* PdNi6 (R-3m), (11-20) surface, 3.8 Å film: LDA density of states within about 0.2 eV of the Fermi level 1.945 states/eV per atom, spin polarisation near the Fermi level -79.91 %, largest spin moment on one atom 0.863 μB
* Nb3ReSe8, neutral Se vacancy (site 3 of 4) in a sheet, 36-atom cell: PBEsol density of states within about 0.4 eV of the Fermi level 0.402 states/eV per atom, net spin moment of the cell 0.000 μB, largest spin moment on one atom 0.000 μB
* In2Ga2SSe3 (Pm), sheet, 1 layer: r2SCAN+D3(BJ) (remark: doubtful) ionization energy 6.29 eV
* (101)-oriented MnSb2Sr surface (P4/nmm, #129), thickness t = 8.1 Å: PBEsol+DMFT (remark: not the ground state) largest lasting moment of a d shell in the paramagnet 3.177 μB, largest instantaneous moment of a d shell 3.391 μB
* CoNi5Pt6 (Cmmm, #65): PBEsol net moment 0.63 μB/atom
* (001)-oriented pseudobrookite-type FeO5Ti2 surface, thickness t = 10.0 Å: r2SCAN+rVV10 electron affinity 3.50 eV
* Er2O7Sn2 (Fd-3m, #227), N at the O position (next to 4 Er), 1/28 substitution: PBEsol net spin moment of the cell 25 μB, largest spin moment on one atom 2.889 μB
* Fe2Hf3In (P4/mmm, #123): r2SCAN+rVV10 volume 17.3 Å³/atom
* Fe2Pd3Ni (C2/m), (100) surface, 15.8 Å film: PBEsol surface energy 2.10 J/m2
* (010)-oriented CGe9 surface (Cm, #8), thickness t = 7.7 Å: HSE03 (remark: doubtful: it includes the strain energy of another functional's geometry) surface energy 0.96 J/m2
* AlInPt2Ta2 (P-4m2, #115): PET-OMat-S (machine-learned potential) shear modulus (Hill average) 67.74 GPa, Young's modulus (Hill average) 179.1 GPa, energy of mixing from TaPtAl and TaPtIn in the F-43m structure 7.517 meV/atom, Poisson's ratio (Hill average) 0.322, longitudinal speed of sound in a polycrystal 4.510 km/s, transverse speed of sound in a polycrystal 2.313 km/s
* HfNZr3 (Pm-3m, #221), neutral Hf vacancy, 40 atoms per supercell: LAK density of states within about 0.4 eV of the Fermi level 0.765 states/eV per atom
* CuAgGaAlTe4 (C2): r2SCAN energy of mixing from Cu2GaAlTe4 and Ag2GaAlTe4 in the I-42m structure 3.554 meV/atom
* BrClZr, neutral Zr vacancy in a sheet, 36 atoms per supercell: r2SCAN electron affinity 4.23 eV
* wolframite InO4Ta: PBEsol density 8.222 g/cm³, mean distance to the nearest neighbour 1.967 Å, lattice constant a 4.840 Å, lattice constant b 5.809 Å, lattice constant c 5.169 Å, β of the conventional cell 91.26 °; vs experiment: a = 4.826, b = 5.775, c = 5.155 Å (wolframite, powder XRD, on the paper's own axes)
* ScZr2Co (Pnma): LDA density of states within about 0.4 eV of the Fermi level 1.127 states/eV per atom